Computed values

compound, space group, system, experimental value, functional, result
Ge₂Te, "R3m, no. 160", -, -, r2SCAN+D4, calculated energy band gap 0.0 eV
La₂AlMoO₆, "P2₁/c, no. 14", -, -, r2SCAN meta-GGA, average volume per atom 12 A^3/atom
MnV₄O₅, "C2/m, no. 12", transition: Néel, -, r2SCAN linear response, Weiss temperature from linear-response exchange parameters -1256 K; energy width of the spin-wave dispersion from a linear-response (LR) calculation 243 meV; magnon velocity v_m calculated by the linear-response method 42.7 km s⁻¹
RbNaMn₂O₄, "Pmmn, no. 59", -, -, r2SCAN+U+rVV10, net magnetization 0.0 μB/atom
LiAcSiO4, I-4, -, -, HSE06 hybrid DFT, formation energy from the elements -3.1 eV per atom
TaCoSb, "F4̄3m, no. 216", -, -, DFT (PBE), average volume per atom 18 A^3/atom
Na₂FeO₃, "Fdd2, no. 43", -, -, r2SCAN+U, average volume per atom 11 A^3/atom
BaLaCoO₄, "C2/m, no. 12", -, -, r2SCAN+U, formation energy from the elements -2.7 eV per atom
ZrSeS₂, "P2₁/m, no. 11", -, -, r2SCAN+rVV10, ρ 4.49 g cm⁻³; energy above the convex hull of competing phases -4 meV atom⁻¹; cohesive energy E_c 5.10 eV per atom
SiAs, "R3m, no. 160", -, "SiAs (C2/m): band gap = 1.45 eV (powder, diffuse reflectance)", HSE06 hybrid DFT, calculated E_g (direct) 2.58 eV
MnTlAs, "I4/mmm, no. 139", -, -, r2SCAN meta-GGA, net magnetization 0.0 μB/atom
2H-NbSe2, P63/mmc, -, volume = 21.44 Å³/atom (diffraction), vdW-DF-cx, average volume per atom 22 A^3/atom
Na₅VO₄(SO₄), "Pmn2₁, no. 31", -, -, r2SCAN meta-GGA, average volume per atom 15 A^3/atom
MnNb2S4, Pnnm, -, -, r2SCAN+rVV10, average volume per atom 18 A^3/atom
LiTiVO₄, "Imma, no. 74", -, -, r2SCAN+U, average volume per atom 10 A^3/atom
K2NaInP2, Ibam, -, -, r2SCAN+rVV10, calculated energy band gap 1.6 eV
EuCo₂As₂, "I4/mmm, no. 139", -, "bulk modulus = 48 GPa (powder, synchrotron XRD in a diamond anvil cell)", r2SCAN meta-GGA, compression modulus 86 GPa
BaBeO₂, "I4/mcm, no. 140", -, -, diffusion Monte Carlo on cohesion (with LDA's fixed nodes), DMC atomization energy per atom 5.41 eV per atom
LiNbN₂, "Pc, no. 7", -, -, r2SCAN+rVV10, ρ 4.75 g cm⁻³; cohesive energy E_c 5.61 eV per atom
ThTc₂Ru₂B₄, "P4₂, no. 77", -, -, r2SCAN meta-GGA, ρ 9.74 g cm⁻³; energy above the convex hull of competing phases 48 meV atom⁻¹; cohesive energy E_c 6.70 eV per atom; N(E_F) 0.74 per eV per atom
KAgSe, "P4/nmm, no. 129", -, "density = 4.84 g/cm³ (PbFCl type, X-ray density, X-ray diffraction)", HSE06 hybrid DFT, calculated E_g (direct) 1.37 eV; ρ 4.72 g cm⁻³; energy above the convex hull of competing phases 25 meV atom⁻¹
Bi₉I₂, "P2₁/m, no. 11", -, -, r2SCAN+rVV10, ρ 8.68 g cm⁻³; energy above the convex hull of competing phases 12 meV atom⁻¹; cohesive energy E_c 2.46 eV per atom; N(E_F) 0.26 per eV per atom
LiMoF₆, "Fm3̄m, no. 225", -, -, r2SCAN meta-GGA, net magnetization 0.1 μB/atom
TlAg₃O₃, "C2/m, no. 12", -, -, r2SCAN meta-GGA, net magnetization 0.0 μB/atom